First-principles data

Within HSE06@PBE, WSeTe [P63mc] (-0.75% biaxial strain in the (0001) plane) is found to have a calculated direct band gap of 1.902 eV. PbBaPI [No. 25] was studied in HSE06@PBE, where its calculated direct band gap equals 1.438 eV. Within revTPSS, Sn$_{3}$Ge$_{2}$SiN$_{8}$ [No. 6] (+1.5% [100] uniaxial strain) is found to have a calculated direct band gap of 0.860 eV. GaIn$_{3}$O$_{6}$ [No. 146] was studied in PBE0@PBE, where its calculated direct band gap equals 3.700 eV. Na$_{2}$TeO$_{4}$ (disodium tellurate) [No. 70] was studied in DFT (r2SCAN), where its calculated direct band gap equals 2.943 eV. Within DFT (PBEsol), a freestanding sheet of GaInSe$_{2}$ (+3.2% uniaxial strain along the shortest lattice vector, other dimensions fixed) is found to have a calculated direct band gap of 1.185 eV. GeSi$_{2}$O$_{6}$ [No. 5] (under biaxial strain of -0.5% in the (001) plane) was studied in WC, where its calculated direct band gap equals 4.750 eV. TaLaBa$_{2}$O$_{6}$ [No. 148] (under biaxial strain of +3% in the (0001) plane) was studied in HSE06@PBE, where its calculated direct band gap equals 5.101 eV. Within r²SCANh, Cd2Zn3S3Se2 [R3m] (+3% uniaxial strain along [0001]) is found to have a calculated direct band gap of 2.145 eV. Within DFT (r2SCAN), Hf$_{2}$SrBaO$_{6}$ [No. 123] (under uniaxial strain of +2% in the [010] direction, other dimensions fixed) is found to have a calculated direct band gap of 4.344 eV. GeSi$_{2}$N$_{4}$ [No. 9] (under biaxial strain of -2% in the (001) plane) was studied in GFN1-xTB (tight binding), where its calculated direct band gap equals 3.926 eV. 4H-silicon carbide (under biaxial strain of -0.8% in the (0001) plane) was studied in revPBE, where its calculated direct band gap equals 3.313 eV. Measurements on unstrained SiC (3C, F-43m) find a smallest direct gap of 6.0 eV (298 K). Within DFT (PBE), ScAs [F-43m] is found to have a calculated direct band gap of 1.569 eV. RbI (rubidium iodide) [No. 221] (in the KI lattice) was studied in r²SCANh, where its calculated direct band gap equals 5.121 eV. In experiments on unstrained RbI (Fm-3m), the band gap is 6.37 eV. Within HSE06@PBE, SnZrS$_{3}$Se [No. 156] (-1.5% [1$\bar{1}$00] uniaxial strain) is found to have a calculated direct band gap of 2.183 eV. Within PW91, HfO$_{2}$ (hafnium dioxide) [No. 137] (applied [001]–[100] shear of +3%) is found to have a calculated direct band gap of 4.683 eV. In experiments on unstrained HfO2 (monoclinic, P21/c), the smallest direct gap is 5.61 eV (powder, 300 K, diffuse reflectance). Within GW (G₀W₀@PBE), AlGa$_{2}$ScN$_{4}$ [No. 111] (at a pressure of 16 GPa) is found to have a calculated direct band gap of 4.573 eV. Within optB88-vdW, SnSi$_{2}$N$_{4}$ [No. 11] is found to have a calculated direct band gap of 2.388 eV. Al$_{2}$AsSb [No. 115] (-2% [100] uniaxial strain) was studied in DFT (r2SCAN), where its calculated direct band gap equals 0.934 eV. wurtzite aluminum antimonide was studied in GW (G₀W₀@PBE), where its calculated direct band gap equals 1.581 eV. When AlSb (F-43m) is measured, the smallest direct gap is 2.3 eV (300 K). Zr$_{2}$HgCdS$_{6}$ [No. 155] (+1.6% biaxial strain parallel to (0001), zero out-of-plane strain) was studied in PBE0@PBE, where its calculated direct band gap equals 2.919 eV. Within HSE06@PBE, GaAlN2 [Pmn21] (+1.6% biaxial strain in the (001) plane) is found to have a calculated direct band gap of 3.847 eV. Within DFT (PBEsol), ScTaO$_{4}$ (scandium tantalate) [No. 115] (in the YTaO$_{4}$ lattice) is found to have a calculated direct band gap of 2.718 eV. Within hybrid DFT (HSE06), Sn$_{2}$PbSrO$_{6}$ [No. 123] is found to have a calculated direct band gap of 4.056 eV. Ti$_{2}$ZrHfO$_{8}$ [No. 47] (+2% biaxial strain parallel to (001), zero out-of-plane strain) was studied in DFT (PBEsol), where its calculated direct band gap equals 1.776 eV. cubic strontium titanium oxide was studied in PBEsol0, where its calculated direct band gap equals 4.292 eV. As measured, SrTiO3 (Pm-3m) has a smallest direct gap of 3.74 eV (photoelectrolysis quantum efficiency). Within HSE06@PBE, rock-salt sodium hydride is found to have a calculated direct band gap of 5.811 eV. Within WC, ZnPbSSe [No. 156] (at a pressure of 4 GPa) is found to have a calculated direct band gap of 0.878 eV. SnC [P63mc] (started as P63mc (form 1)) was studied in HSE06+D3(BJ), where its calculated direct band gap equals 1.525 eV. Na3Li2F5 [R-3m] was studied in MS2, where its calculated direct band gap equals 7.306 eV. GaAl$_{2}$Sc$_{3}$N$_{6}$ [No. 12] was studied in DFT (PBEsol), where its calculated direct band gap equals 0.691 eV. MoWSe$_{2}$Te$_{2}$ [No. 187] was studied in HSE06@PBE, where its calculated direct band gap equals 1.313 eV.